Simulation summary

formula, space group, system, theory, remark, result, measured
Ni4ZnGa3, Cmmm, -, r2SCAN meta-GGA, -, calculated density 8.93 g/cm3; decomposition energy ΔEd (compound minus competing phases) 20 meV/atom; cohesive energy 3.93 eV/atom; DOS at the Fermi level 0.46 per eV per atom, -
(111)-oriented IrPtSi surface, F-43m, -, r2SCAN meta-GGA, -, CH4 adsorption energy ΔE_ads in the molecular state from r2SCAN -0.08 eV, -
LiYH4, I41/a, -, r2SCAN meta-GGA, -, net magnetic moment μ 0.00 μB/atom, -
Cs3Pt2Se4, C2/c, -, DFT (PBEsol), -, bulk modulus B 20 GPa, -
ScNiC2, Amm2, -, r2SCAN meta-GGA, -, mean atomic volume 10.6 A^3/atom, -
LiNbO2, P-6m2, -, HSE06 hybrid DFT, -, theoretical Eg^dir 2.46 eV; bandgap calculated with spin–orbit coupling (SOC) 2.40 eV, -
Na2ThOs4Si4, I4/mmm, -, r2SCAN meta-GGA, -, bulk modulus B 90 GPa, -
Ti2Rh5B5, P3m1, -, r2SCAN meta-GGA, -, mean atomic volume 11.2 A^3/atom, -
Be2C, Fm-3m, B dopant on a C site, a hydrogen-like model (on r2SCAN+rVV10's band mass), a hydrogen-like estimate, dopant acceptor ionization energy EA − EV 0.05 eV; depth of the defect's deepest level from the nearer band edge 0.05 eV, -
BiRhTeO6, P-31c, "ion: O, by: vacancy, directions: 1", "r2SCAN (on a learned potential's structures, which DFT didn't relax again where its forces were small, with any size correction from that potential's own relaxations)", -, migration energy for vacancy-mediated O diffusion along the most favorable pathway 1.60 eV, -
La2NdCuAl2O9, P-3c1, neutral O vacancy, r2SCAN meta-GGA, 4f moments left out, vacancy-induced Δμ_tot 2.37 μ_B, -
(21-1)-oriented Y7ScO12 surface, C2/c, -, r2SCAN meta-GGA, -, γ_surf 1.04 J/m2, -
Ni28Pt4Ge30BAs, P1, -, r2SCAN meta-GGA, -, calculated density 8.95 g/cm3; decomposition energy ΔEd (compound minus competing phases) 27 meV/atom; cohesive energy 4.62 eV/atom; DOS at the Fermi level 0.30 per eV per atom, -
Fe3Co9Al4, Pm-3m, -, r2SCAN meta-GGA, -, mean atomic volume 11.4 A^3/atom, -
(331)-oriented ordered RhGa0.5Al0.5 surface, Fm-3m, -, r2SCAN meta-GGA, -, γ_surf 1.91 J/m2, -
Ba2NdAlO5, P21, -, r2SCAN+rVV10, 4f levels left out, theoretical band gap 4.45 eV, -
ordered Mg0.5Zn0.5SnSb2, I-42m, -, r2SCAN+rVV10, -, theoretical band gap 0.00 eV, -
Ga6Sb5Se6, P2, -, r2SCAN+D4, -, mean atomic volume 29.6 A^3/atom, -
(102)-oriented CoPdPt2 surface, P4/mmm, -, RPBE, "on (102), next to Co and Pt, at a higher saddle than the lowest, with the bond at 1.78 Å", RPBE transition-state energy for O2 dissociation -0.12 eV, -
Cs3TlCl4, P4/mmm, -, r2SCAN+rVV10, -, bulk modulus B 23 GPa, -
Heusler Co2ZrSn, Fm-3m, (110) surface, r2SCAN meta-GGA, "on (110), with the saddle 0.42 eV below the gas", energy barrier for dissociating gaseous NH3 on the surface (r²SCAN) 0.00 eV, -
TlHgGe2O7, Imma, -, r2SCAN meta-GGA, -, calculated density 8.90 g/cm3; decomposition energy ΔEd (compound minus competing phases) 92 meV/atom; cohesive energy 3.87 eV/atom; DOS at the Fermi level 0.32 per eV per atom, -
TaMoC, P31m, -, r2SCAN meta-GGA, -, shear modulus G 155 GPa; Young modulus 396 GPa, -
Cs3SbS4, Pnma, -, HSE06 hybrid DFT, -, theoretical Eg^dir 3.41 eV; bandgap calculated with spin–orbit coupling (SOC) 3.41 eV, -
(001)-oriented CaHf4N6 surface, P2/m, -, r2SCAN meta-GGA, -, ionization potential (IP) 1.82 eV, -
MgAl2O4, P4122, -, r2SCAN+U, -, mean atomic volume 9.3 A^3/atom, MgAl2O4 (Fd-3m): volume = 9.45 Å³/atom (diffraction)
AgCuCdSiSe4, I-4, -, DD-RSH-CAM with spin-orbit coupling, -, theoretical band gap 1.77 eV, -
Mg8PtCd7Sn16P32, P-4, (121) surface, r2SCAN meta-GGA, -, γ_surf 0.79 J/m2, -
MoZn4In7Sn4P16, P-4, -, r2SCAN meta-GGA, -, largest site-resolved magnetic moment 0.52 μ_B; Js 0.00 T; magnetic energy difference ΔE = E_other − EFM (lowest-energy other order) -30 meV per magnetic atom, -
Zr5Ge4, P1, -, r2SCAN meta-GGA, -, bulk modulus B 124 GPa, -
LiZnGa3As4, P-42m, -, r2SCAN meta-GGA, -, net magnetic moment μ 0.00 μB/atom, -
pseudowollastonite-type SrGeO3, C2/c, -, r2SCAN+rVV10, -, shear modulus G 39 GPa; Young modulus 99 GPa, -